Calculated properties

CsNaSe (space group P42/mmc); revM11; calculated band gap: 5.56 eV
Ta2Nb3HfC6 (space group P3m1); HSE06; calculated band gap: 0.00 eV
MnFeIn2 (space group P4/mmm); MS-PBEl; calculated band gap: 0.00 eV
MgZn2Ga3 (space group Cmmm, orthorhombic); PBEsol; calculated band gap: 0.00 eV
NaIr3B (space group P6/mmm, hexagonal); HSE06; calculated band gap: 0.00 eV
Nb3CN2 (space group I4/mmm); MS0; calculated band gap: 0.00 eV
Cs3TeO4Cl (space group P-43m); DD-r²SCANH; calculated band gap: 7.23 eV
Mo2Ti3Mn (space group R-3m); HSE06; calculated band gap: 0.00 eV
RePd2 (space group Cmcm, orthorhombic); r²SCAN+SOC; calculated band gap: 0.00 eV
wurtzite aluminum antimonide, (0001) in-plane biaxial strain of -1.5%; HSE06; calculated band gap: 1.57 eV [experiment: unstrained AlSb (zincblende, F-43m): band gap 1.63 eV]
K2LiOCl (space group P4/mmm, tetragonal); LDA; calculated band gap: 2.31 eV
HfTaW2Si2 (space group Fmm2, orthorhombic); PBEsol; calculated band gap: 0.00 eV
t-lanthanum vanadate, under 1.5 GPa pressure; HSE06; calculated band gap: 4.59 eV [experiment: LaVO4 (monoclinic monazite, P21/c) at ambient pressure: band gap 3.5 eV (powder)]
Mg2CdO3 (space group P-3m1, trigonal); optB88-vdW; calculated band gap: 1.96 eV
BaSrSn (space group P4/nmm, tetragonal); HSE12; calculated band gap: 0.66 eV
InB3P2Sb2 (space group C2, monoclinic); HSE12; calculated band gap: 0.77 eV
Ag2WTe4 (space group I-42m); DD-r²SCANH; calculated band gap: 1.06 eV
ordered Mg0.5Zn0.5Te (space group Pmc21, orthorhombic); HSE06; calculated band gap: 2.54 eV
LuTe (space group P4/nmm); HISS; calculated band gap: 0.00 eV
V2Ru (space group P-3m1, trigonal); HISS+SOC; calculated band gap: 0.00 eV
silicon carbide (SiC) (space group P42/mnm, tetragonal), under uniaxial strain of -3% in the [100] direction; GW (G0W0@r²SCAN); calculated band gap: 3.07 eV [experiment: unstrained SiC (hexagonal, P63mc): band gap 3.26 eV]
In2Si2O7 (space group C2/m), -0.8% uniaxial strain along [010]; rev-vdW-DF2; calculated band gap: 2.96 eV
magnesium orthogermanate (Mg2GeO4) (space group Imma, orthorhombic), under 4 GPa pressure; SCAN0; calculated band gap: 6.05 eV [experiment: Mg2GeO4 (spinel, Fd-3m): optical gap 5.1 eV (film, spectroscopic ellipsometry)]
Cs2NaTaTeSe3 (space group Cm, monoclinic); MN12-SX; calculated band gap: 2.39 eV